Calculated properties

r²SCAN predicts that La2PbHfO6 (space group R-3) (at 6 GPa) has a change in volume of -5.639 %.

LDA gives 3R-WS2 (space group R3m, No. 160) a mean electron effective mass of 0.50 m_e.

PBE+D3(BJ) predicts that trigonal Sn3TiS4Se4 (space group P3m1, No. 156) has an elastic constant C33 of 34.31 GPa and an elastic constant C44 of 10.97 GPa.

PBE gives tetragonal In2AlP2Sb (space group I-4m2, No. 119) (+0.75% biaxial strain in the (001) plane) a lowest optical phonon at the zone centre (negative if imaginary) of 42.48 cm⁻¹.

PBE predicts that monoclinic Fe3CoS2Se2 (space group Pm, No. 6) (-3% uniaxial strain along [100]) has a density of states within about 0.2 eV of the Fermi level of 0.753 states/eV per atom.

PET-OMat-S (machine-learned potential) gives Co3PdNi3 (space group R3) (remark: without LO-TO splitting) a highest zone-center phonon frequency of 259 cm-1.

r²SCAN gives tetragonal HfW2N3 (space group I4/mmm, No. 139) a density of 14.96 g/cm³, a mean distance to the nearest neighbour of 2.125 Å, a lattice constant a of 3.116 Å, a lattice constant c of 13.44 Å and a mean distance from the Hf site to its 6 nearest neighbours of 2.182 Å.

PBE+D3 gives wurtzite AlN (space group P63mc) (+0.8% biaxial strain in the (11-20) plane) an energy relative to the unstrained cell of 1.693 meV/atom and a mean in-plane stress, positive in tension of 3.173 GPa.

HSE06@PBE predicts that monoclinic ordered Na0.5Li0.5PSe2 (space group Cm, No. 8) has a calculated smallest direct gap of 0.455 eV.

PBEsol gives Chevrel-phase NaMo6Se8 (at 2 GPa) a volume of 19.6 Å³/atom. In experiments on NaMo6Se8 (R-3) at ambient pressure, the volume is 20.66 Å³/atom (300 K, diffraction).

PW91 gives cubic ScF3 (remark: doubtful) a hole mass (harmonic mean over directions) of 3.489 m_e.

LDA gives tetragonal Ba2ZnN2 (space group I4/mmm, No. 139) (-1% biaxial strain in the (100) plane) (remark: without LO-TO splitting) a highest zone-center phonon frequency of 666 cm-1.

SevenNet-l3i5+D3(BJ) (machine-learned potential) predicts that SnSSe (space group Cm) (Cm order with 50% unlike pairs) has a volume of 24.5 Å³/atom.

PET-OMat-S (machine-learned potential) gives trigonal GaB2N2As (space group P3m1, No. 156) (at 7.5 GPa) a volume of 10.2 Å³/atom.

LDA gives cubic ordered In0.5Ga0.5Sb (space group F-43m, No. 216) a volume of 30.8 Å³/atom.

LAK predicts that orthorhombic La2Sc2InGa2N7 (space group Imm2, No. 44) (remark: doubtful: it includes the strain energy of another functional's geometry) has a formation energy of -0.88 eV/atom.

PBE predicts that tetragonal Sr2MgMoO6 (-2.4% uniaxial strain along [100]) has a calculated band gap of 2.36 eV. Experimentally, unstrained Sr2MgMoO6 (I4/m) has a band gap of 2.7 eV (powder, diffuse reflectance).

PBE gives Ga7AlN8 (space group Cm) (-1.5% uniaxial strain along [010]) a lattice constant a of 10.46 Å, a lattice constant b of 6.317 Å, a lattice constant c of 5.580 Å, a density of 5.647 g/cm³, a mean distance to the nearest neighbour of 1.940 Å and a shortest distance from N to its first shell of neighbours of 1.903 Å.

PBE+D3 gives fluorite CdF2 a calculated band gap of 2.92 eV. Measurements on it find a band gap of 7.8 eV (an indirect gap, at an unstated temperature).

PBEsol gives a 2D slab of BiSb3Te6 an ionization energy of 4.55 eV.

GFN1-xTB (tight binding) predicts that rhombohedral ordered InP0.5As0.5 (space group R3m, No. 160) (-2.4% biaxial strain in the (0001) plane) has an energy relative to the unstrained cell of 9.992 meV/atom and a mean in-plane stress, positive in tension of -2.476 GPa.

PET-MAD-S 1.6 (machine-learned potential) gives tetragonal ZrNbN2 (space group P4/mmm, No. 123) a bulk modulus of 229 GPa.

rev-vdW-DF2 gives orthorhombic FeCoSeTe (space group Pmm2, No. 25) a calculated band gap of 0.00 eV.

PBEsol gives rhombohedral ordered Sc0.8In0.2N (space group R-3m, No. 166) (-0.8% biaxial strain in the (0001) plane) a strain normal to the (0001) plane of 0.394 %.